Within PBE, B2 Sn1 V5 (space group I4/mcm) is found to have a volume of 12.6 Å³/atom.
Ni3 V1 (space group P63/mmc) was studied in r2SCAN, where its volume equals 10.9 Å³/atom. In the lab, Ni3 V1 (I4/mmm) shows a volume of 11.31 Å³/atom (diffraction).
Within r2SCAN+rVV10, MnU2N2 (space group I4/mmm) is found to have a volume of 18.4 Å³/atom.
Within r2SCAN+U, Ca2MnOsO6 (space group P21/c) is found to have a volume of 11.4 Å³/atom.
Within r2SCAN, B2 Ir1 Os1 Yb1 (space group C2/c) is found to have a volume of 14.5 Å³/atom.
Within r2SCAN+U, F7 Li1 Mo2 (space group C2/m) is found to have a volume of 13.3 Å³/atom.
CsAuTe (space group Pmma) was studied in HSEsol, where its volume equals 39.3 Å³/atom. Experiment gives CsAuTe (Pmma) a volume of 39.55 Å³/atom (diffraction).
Within r2SCAN+rVV10, CaBiUN2 (space group Cmcm) is found to have a volume of 20.0 Å³/atom.
Within PBE, CsSmCdTe3 (space group Cmcm) is found to have a volume of 40.1 Å³/atom. As measured, it has a volume of 37.87 Å³/atom (293 K, diffraction).
Within r2SCAN, Ti2AgZn (space group I4/mmm) (no spin) is found to have a volume of 16.0 Å³/atom.
Within r2SCAN, Co1 Fe3 P2 Zr1 (space group R3m) is found to have a volume of 13.0 Å³/atom.
Within r2SCAN+rVV10, niobium arsenide (NbAs) (space group P-6m2) is found to have a volume of 17.4 Å³/atom. When NbAs (I41md) is measured, the volume is 17.39 Å³/atom (diffraction).